Calculated properties

formula & symmetry & case & theory & remark & result & experiment \\
\hline
Al1 Mn8 Nb3 & P3m1 & biaxially strained by -1% in the (0001) plane & PET-OMat-S (machine-learned potential) & - & mean atomic volume 12.8 Å³/atom & - \\
HfZr2TiO8 & P-42m & - & GGA-PBE & - & lattice parameter along the a axis 5.101 Å; c 5.089 Å; crystal density 6.732 g/cm^3; avg. NN distance r$_{NN}$ 2.005 Å; minimum first-shell distance around Ti 1.870 Å; maximum distance from Ti to its first-shell neighbors 1.870 Å & - \\
C3 Ge3 Si2 & P3m1 & - & PET-OMat-S (machine-learned potential) & - & mean atomic volume 13.9 Å³/atom & - \\
ordered Nb$_{0.75}$Ta$_{0.25}$O$_{2}$ & C222 & under 4 GPa & r²SCAN & - & mean atomic volume 11.7 Å³/atom & - \\
Li1 O2 Y1 & I4$_{1}$/amd & using the LiInO$_{2}$ cell parameters & TPSS & - & computed band gap 4.08 eV & - \\
Pb1 Sn1 Te2 & P4/mmm & +0.8% uniaxial strain parallel to [001] & WC & doubtful: the gap is so narrow that the bands may be crossed or inverted & computed minimum vertical band gap 0.064 eV & - \\
polar orthorhombic ZrO$_{2}$ & - & - & GGA-PBE & doubtful: it includes the strain energy of another functional's geometry & ΔH$_{f}$ -3.43 eV/atom & ZrO2 (baddeleyite, P21/c): formation enthalpy = -1100.6 kJ/mol \\
Al3 As1 Ga3 N5 & Cm & - & PBE+D4 & - & ΔH$_{f}$ -0.75 eV/atom & - \\
HgZnSSe & Pmm2 & - & SevenNet-0 (machine-learned potential) & - & mean atomic volume 25.3 Å³/atom & - \\
ordered In$_{0.5}$Sc$_{0.5}$N & P3m1 & biaxially strained by -1% in the (0001) plane & PBE0 & - & computed minimum vertical band gap 3.228 eV & - \\
CdI2-type MgI$_{2}$ & - & biaxially strained by +1.6% in the (0001) plane & LDA & - & strain energy per atom 2.849 meV atom⁻¹; direction-averaged in-plane stress σ$_{ip}$ (positive for tension) 0.920 GPa & - \\
GeSe & - & sheet, on the lattice of GeTe & LDA & - & lowest zone-center optical phonon frequency (negative if imaginary) 28.93 cm-1 & - \\
Hf1 S4 Sn1 & P3m1 & [1$\bar{1}$00]–[11$\bar{2}$0] shear strain: +2.25% & HSE06@PBE & - & computed minimum vertical band gap 2.648 eV & - \\
Hf1 Pt1 Se2 Te2 & P2/m & under 2 GPa & r²SCAN+D3(BJ) & - & mean atomic volume 25.1 Å³/atom & - \\
F1 O1 V1 & Pnma & - & GGA-PBEsol & doubtful: it includes the strain energy of another functional's geometry & energy relative to the R$\bar{3}$ phase -30.25 meV atom⁻¹ & - \\
Ru2 Si3 W1 Zr3 & Amm2 & biaxially strained by -1.5% in the (001) plane & PET-OMAD-S (machine-learned potential) & - & strain energy per atom 7.534 meV atom⁻¹; direction-averaged in-plane stress σ$_{ip}$ (positive for tension) -5.213 GPa & - \\
L12 AuAg$_{3}$ & Pm$\bar{3}$m & - & PW91 & - & mean atomic volume 18.1 Å³/atom & - \\
N2 Sn1 Zn1 & R3m & - & MACE-MPA-0 (machine-learned potential) & without LO-TO splitting & highest optical phonon frequency at Γ 605 cm-1 & - \\
Mo & - & - & GGA-PBE & - & K$_{0}$ 257 GPa & bulk modulus = 261.2 GPa (bcc, polycrystal, 293 K) \\
SrGaGeH & P3m1 & - & GGA-PBEsol & - & c$_{33}$ 63.04 GPa; c$_{44}$ 40.90 GPa; Hill-averaged Poisson ratio 0.184; longitudinal sound velocity v$_{l}$ (polycrystalline) 4.583 km s⁻¹; transverse acoustic velocity v$_{T}$ in polycrystalline form 2.851 km s⁻¹; Debye temperature Θ$_{D}$ from the average sound velocity 352.0 K & - \\
W1 Zr1 & Cmmm & - & GGA-PBEsol & - & mean atomic volume 18.0 Å³/atom & - \\
ordered W$_{0.25}$Mo$_{0.75}$Se$_{2}$ & P$\bar{6}$m2 & - & rev-vdW-DF2 & - & computed minimum vertical band gap 1.312 eV & - \\
Al1 In1 O6 Zn3 & R3m & biaxially strained by -1% in the (0001) plane & PET-OMat-S (machine-learned potential) & - & strain energy per atom 1.869 meV atom⁻¹; direction-averaged in-plane stress σ$_{ip}$ (positive for tension) -2.548 GPa & - \\
Co2Al5 & P63/mmc & - & r²SCAN & - & mean atomic volume 13.4 Å³/atom & volume = 13.67 Å³/atom (diffraction) \\